First-principles data

| formula | symmetry | system | theory | result | expt. |
|---|---|---|---|---|---|
| Ta3Ru2Ti | P4/mmm | - | MACE-MPA-0 (machine-learned potential) | cell volume per atom 16 A^3/atom | - |
| 2H-AgAlO2 | - | - | PET-OMAD-S (machine-learned potential) | cell volume per atom 11 A^3/atom | volume 11.09 Å³/atom (diffraction) |
| LiF | Fm-3m | - | GLLB-SC | electron effective mass m* 0.90 mₑ | - |
| A15 Mo3Al | Pm-3n | at 3 GPa | GGA-PBEsol | cell parameter a 4.900 Å; ρ_calc 8.885 g/cc; average nearest-neighbor distance 2.523 Å; shortest bond length from Mo to its first coordination sphere 2.450 Å; maximum distance from Mo to its first-shell neighbors 3.001 Å; change in cell volume -1.213 % | Mo3Al (A15, Pm-3n) at ambient pressure: a = 4.95 Å; Mo3Al (Pm-3n) at ambient pressure: density 8.2 g/cm³ |
| white tin (Sn) | - | +1.6% (001) biaxial strain | r²SCAN | frequency of the lowest Γ-point optical mode (negative values denote imaginary frequencies) 44.85 cm-1 | - |
| tetragonal scandium aluminum nitride (ScAlN2) | #123 | +3.6% axial strain along [110] at fixed cross-section | DFT-LDA | electron effective mass m* 0.21 mₑ | - |
| CaC2-type LuC2 | I4/mmm | - | GGA-PBEsol | density of electronic states g(E) within roughly 0.2 eV on either side of the Fermi level 0.230 states/eV per atom; Fermi-surface average of vF 10.27 10⁵ m/s; orientationally averaged unscreened plasma frequency 7.492 eV; bare in-plane plasma frequency ωp,ab 7.093 eV; c-axis Drude plasma frequency 8.234 eV; ρ0λ averaged over transport directions 9.588 10⁻¹⁶ Ω m² | - |
| hexagonal ZnS | - | - | DFT-LDA | theoretical VBM–CBM gap 2.1 eV | band gap 3.91 eV (2H, 2 K, gap at Gamma) |
| A15 Mo3Ga | - | - | PET-OMat-S (machine-learned potential) | cell volume per atom 15 A^3/atom | volume 15.11 Å³/atom (300 K, diffraction) |
| hexagonal intermetallic PtAl3 | #187 | - | GGA-PBEsol | cell volume per atom 16 A^3/atom | - |
| trigonal Hg2SSe | #156 | - | PET-OMAD-S (machine-learned potential) | cell volume per atom 27 A^3/atom | - |
| trigonal Zn2STe | #156 | - | GGA-PBEsol | bulk modulus B0 61 GPa | - |
| cubic intermetallic PdRh3 | #221 | - | GGA-PBEsol | polycrystalline P-wave velocity 5.945 km s⁻¹; isotropic aggregate VS 3.208 km s⁻¹; elastic Debye temperature θD 445.0 K | - |
| InB3P4 | P-4m2 | - | GGA-PBEsol | bulk modulus B0 130 GPa | - |
| wurtzite ZnSe | - | - | r²SCANh | theoretical VBM–CBM gap 2.6 eV | band gap 2.8 eV (wurtzite) |
| tetragonal beryllium copper sulfide (BeCuS2) | #115 | - | GGA-PBEsol | bulk modulus B0 94 GPa | - |